{"compound": "Al2PSb", "space_group": "R3m, rhombohedral", "method": "SevenNet-0 (machine-learned potential)", "mean atomic volume [Å^3/atom]": 24.8}
{"compound": "wurtzite ZnS", "space_group": "P63mc", "system": "+0.8% uniaxial strain along [11-20]", "method": "DFT-PBEsol", "mean atomic volume [Å^3/atom]": 19.3, "experimental value": "unstrained ZnS (P63mc): volume = 19.81 Å³/atom (diffraction)"}
{"compound": "Sn2TiN2O", "space_group": "I4/mmm", "method": "DFT-PBEsol", "DOS within ~0.2 eV of EF [states/eV per atom]": 0.340}
{"compound": "karrooite (magnesium dititanate)", "system": "(001) biaxial strain, ε = +1%", "method": "SevenNet-l3i5 (machine-learned potential)", "elastic strain energy [meV/atom]": 2.439, "mean in-plane stress σ∥ (positive = tensile) [GPa]": 3.304}
{"compound": "BaSrTi2O6", "space_group": "P4/mmm", "system": "+0.75% biaxial strain in the (100) plane", "method": "DFT-PBE", "electron effective mass [m_0]": 0.56}
{"compound": "Zn3HgCd2Te6", "space_group": "P3m1, trigonal", "system": "40% unlike-species pairs, P3m1 ordering", "method": "PBE+D3(BJ)", "calculated E_gap [eV]": 0.38}
{"compound": "ReSSe", "space_group": "P-3m1, trigonal", "method": "rev-vdW-DF2", "C33 [GPa]": 53.27, "C44 [GPa]": 12.57, "νH": 0.279}
{"compound": "CGeSi4", "space_group": "Imm2, orthorhombic", "system": "+3% strain along the [100] axis, no transverse cell relaxation", "method": "GFN1-xTB (tight binding)", "calculated E_gap [eV]": 0.00}
{"compound": "Cu2O", "space_group": "Pn-3m", "method": "DFT (LDA)", "νH": 0.488, "speed of sound (longitudinal, polycrystalline) [km s⁻¹]": 4.860, "polycrystalline shear wave velocity [km s⁻¹]": 0.736, "Debye temperature from elastic wave velocities [K]": 109.2, "hole effective mass (harmonic mean over directions) [m_0]": 0.347, "experimental value": "Poisson's ratio = 0.455 (Cu2O type, Hill average from single-crystal elastic constants, ultrasonic pulse), longitudinal speed of sound = 4.5 km/s (single crystal), Debye temperature = 185 K (cuprite, low-temperature limit), hole mass = 0.58 m_e (cuprite)"}
{"compound": "GeSi2N4", "space_group": "Imma, orthorhombic", "system": "(001) biaxial strain, ε = +0.8%", "method": "HSE06@PBE", "calculated Eg (direct) [eV]": 3.130}
{"compound": "AlBAs2", "space_group": "P3m1, trigonal", "method": "DFT-r2SCAN", "calculated Eg (direct) [eV]": 0.474}
{"compound": "PtSnS4", "system": "2D slab, -1% in-plane biaxial strain", "method": "HSE06@PBE", "E_vac − E_CBM [eV]": 4.63}